Computed values

| formula | symmetry | case | expt. | theory | theoretical band gap [eV] |
|---|---|---|---|---|---|
| half-Heusler HfNiSn | F-43m | +3.6% biaxial strain in the (001) plane | HfNiSn (half-Heusler, F-43m): band gap 0.22 eV (approximate, undoped) | GW (G0W0@PBE) | 0.7 |
| D022 VAl3 | I4/mmm | +1% biaxial strain in the (001) plane | - | RPBE | 0.0 |
| Zr2Ga | #140 | - | band gap 0 eV (C16, a metal, no gap) | DFT-LDA | 0.0 |
| zincblende aluminum phosphide | #216 | - | band gap 2.45 eV (300 K, indirect absorption edge) | DFT (PBEsol) | 1.5 |
| ordered Mg3Sb1.5As0.5 | #8 | - | - | HSE06@PBE | 0.7 |
| tetragonal BaO2 | I4/mmm | - | - | DFT (PBEsol) | 2.1 |
| ordered Hf0.25Ti0.75N | #65 | - | - | DFT (PBE) | 0.0 |
| ordered ZnSe0.5Te0.5 | #115 | - | ZnSe0.5Te0.5 (alloy, F-43m): band gap 2.3 eV | PBE0@PBE | 2.6 |